DFT results

HfPt$_8$ (No. 139) was studied in PBEsol, where its atomic volume equals 15 Å³ per atom.

NiAs-type BaO (P63/mmc) (-0.8% biaxial strain in the (11-20) plane) was studied in WC, where its strain energy per atom equals 1.104 meV/atom and its mean in-plane normal stress in the tension-positive convention equals -1.083 GPa.

Within PBE0-1/3, LiGaS$_2$ (No. 122) is found to have a computed bandgap energy of 5.6 eV. Experimentally, LiGaS2 (Pna21) has an optical gap of 4.02 eV (at 80 K, from a Tauc plot of absorption, on a single crystal).

C$_{14}$H$_4$Br$_{10}$ (No. 2) (at 2 GPa) was studied in DD-RSH-CAM, where its computed lowest direct band-gap energy E$_{dir}$ equals 4.708 eV.